With QSGW with the vertex, we obtain for beta-Li$_3$VO$_4$ an E$_g$ (QSGW with vertex corrections) of 7.52 eV and a vertex-corrected QSGW direct band gap of 7.58 eV. Measurements on Li3VO4 (Pmn21) find an optical gap of 3.87 eV (single crystal, UV-visible transmission edge).
Calculations on NiAs-type CrSe (20$\bar{2}$3) with r2SCAN+rVV10 yield a vacuum work function of 4.17 eV.
With r²SCAN, we obtain for MoB$_2$O$_6$ (010) (Pmn2$_1$, #31) a surface formation energy of 0.29 J m-2.
Calculations on Ga$_4$Al$_2$Te$_3$S$_3$ (Cmc2$_1$, #36) with r2SCAN+rVV10 yield a ΔE$_f$ of -0.65 eV atom⁻¹.
With r2SCAN+rVV10, we obtain for Zn$_3$Sb$_2$As$_4$ (C2/c, #15) a crystal density of 5.31 g/cm^3, an energy relative to the most stable decomposition products of 20 meV per atom and an atomisation energy per atom of 2.68 eV atom⁻¹.
With r2SCAN+rVV10, we obtain for HfNiAs2 (Pnnm) a theoretical energy gap of 0.00 eV.
With r2SCAN+rVV10, we obtain for Al$_2$Te$_2$S (Imm2, #44) a ΔE$_f$ of -0.74 eV atom⁻¹.
With r2SCAN+U, we obtain for Fe7O8 (P-1) a modulus of rigidity of 69 GPa and a modulus of elasticity of 181 GPa.
Calculations on Yb2MoN4 (I4/mmm) with r²SCAN yield a magnetic moment of 0.00 μB/atom.
With r2SCAN+U, we obtain for KMgMnF$_6$ (Cccm, #66) a magnetic moment of 0.00 μB/atom.
With r²SCAN, we obtain for LaCo$_2$Cu$_3$ (Cmmm, #65) a FM stabilisation energy against the most favourable competing order of -43 meV per magnetic atom.
Calculations on ZrFe$_4$Si$_2$ (Pnnm, #58) (double counting: fixed, bands: r2scan, kelvin: 600) with r2SCAN+DMFT at 600 K with a fixed double counting, paramagnetic yield a gap in the paramagnetic DMFT spectral function of 0.0 eV, a largest persistent on-site moment along one axis in the paramagnetic DMFT solution of 1.10 μB and a largest unscreened (instantaneous) local moment along one axis within DMFT of 2.01 μB.
Calculations on CoPd$_2$F$_6$ (P4$_2$/mnm, #136) with r2SCAN+U yield a ΔE$_f$ of -1.73 eV atom⁻¹.
With r2SCAN+U, we obtain for LiMn3O4 (Cmmm) a ΔE$_f$ of -2.04 eV atom⁻¹.
With r²SCAN, we obtain for beta-LiPb (Pm$\bar{3}$m, #221) a magnetic moment of 0.00 μB/atom.
With r2SCAN+rVV10, we obtain for FeScSe3 (C2/m) a V/N of 24.0 Å3/atom.
With r²SCAN, we obtain for YTi$_4$N$_5$ (P6$_3$/mmc, #194) a ΔE$_f$ of -1.80 eV atom⁻¹.
With r²SCAN, we obtain for W$_6$Ge (Pmmm, #47) a theoretical energy gap of 0.00 eV.
Calculations on MnVSe$_3$F (C2/m, #12) with r2SCAN+rVV10 yield a V/N of 19.1 Å3/atom.
With r2SCAN+rVV10, we obtain for Ga$_2$TiS$_5$ (P$\bar{1}$, #2) a theoretical minimum direct band gap of 0.63 eV.
Calculations on K$_3$Cu$_2$Cl$_9$ (C2/c, #15) with r²SCAN yield a ΔE$_f$ of -1.28 eV atom⁻¹.
With r²SCAN, we obtain for ZnHfMoO$_6$ (P$\bar{1}$, #2) a theoretical minimum direct band gap of 2.16 eV.
Calculations on Nb$_2$MnBe$_2$Al (Cmcm, #63) with r²SCAN yield a V/N of 13.6 Å3/atom.
Calculations on Sr2IrO5 (Pna21) with r²SCAN yield a B$_0$ of 96 GPa.